crystal, space group, case, method, remark, ΔEf [eV/atom], experiment
Sc2SeSF2, P21/m, 2 + 2 superlattice, DFT-PBEsol, -, -2.71, -
tetragonal NbMoWAl, "P4/mmm, #123", superlattice period 2 + 2, PET-MAD-S 1.6 (machine-learned potential), -, -0.02, -
NbRu, P4/mmm, -, WC, -, -0.18, -
tetragonal Hf4ZnSn, "P4/nmm, #129", superlattice period 2 + 2, DFT-HSE06, -, -0.20, -
hexagonal ruthenium monoboride, "P-6m2, #187", -, MS-PBEl, -, -0.31, -
orthorhombic TaMoIrRh, "Pmmm, #47", -, DFT-HSE06, -, -0.51, -
rhombohedral Mo3W3Ge2, "R32, #155", superlattice period 1 + 1, DFT-PBEsol, -, -0.05, -
monoclinic U2CuNiP4, "P21/m, #11", superlattice period 2 + 2, DFT-PBEsol, -, -0.73, -
monoclinic KInSb, "C2/m, #12", -, SG4, doubtful: it includes the strain energy of another functional's geometry, -0.29, -
triclinic Bi2TaNbO8, "P-1, #2", superlattice period 2 + 2, MACE-MPA-0 (machine-learned potential), -, -2.32, -
Heusler Co2FeGa, -, -, DFT-HSE06, doubtful: it includes the strain energy of another functional's geometry, -0.30, "formation enthalpy -103.2 kJ/mol (powder, 298 K, high-temperature direct synthesis calorimetry)"
Co2AsTe2, -, sheet, rVV10, -, -0.07, -
Sc2Se3, -, sheet, DFT (LDA), -, -1.67, -
orthorhombic AuCuCoSn, "Pmmm, #47", -, DFT-HSE06, -, 0.22, -
monoclinic Al6N3P2As, "Pm, #6", -, MS-PBEl, doubtful: it includes the strain energy of another functional's geometry, -0.74, -
orthorhombic Rh4Co2Al3Pt3, "Cmmm, #65", superlattice period 2 + 2, SevenNet-l3i5 (machine-learned potential), -, -0.47, -
B2 NdCd, -, -, DFT-r2SCAN, "doubtful: the cells may be in different spin or electronic states, so their differences needn't come from the stated change", -0.32, -
BaCaSTe, P21/m, -, PET-OMAD-S (machine-learned potential), -, -1.88, -
tetragonal AuCu3, "I4/mmm, #139", -, PET-OMat-S (machine-learned potential), -, -0.04, AuCu3 (Pm-3m): formation enthalpy -28.45 kJ/mol (quoted from Orr)
AlSbGa2Se4Te2, R3m, 1 + 1 superlattice, optPBE-vdW, doubtful: it includes the strain energy of another functional's geometry, -0.38, -
NbSe2, R-3m, -, r2SCAN+rVV10, doubtful: it includes the strain energy of another functional's geometry, -0.96, -
tetragonal Cr4AlGa, "P4/mmm, #123", superlattice period 1 + 1, DFT-PBEsol, doubtful, -0.10, -
CsGeClBr2, P4mm, -, TM, doubtful: it includes the strain energy of another functional's geometry, -1.36, -
hexagonal SrNiS3, "P63/mmc, #194", -, DFT-PBEsol, -, -0.92, -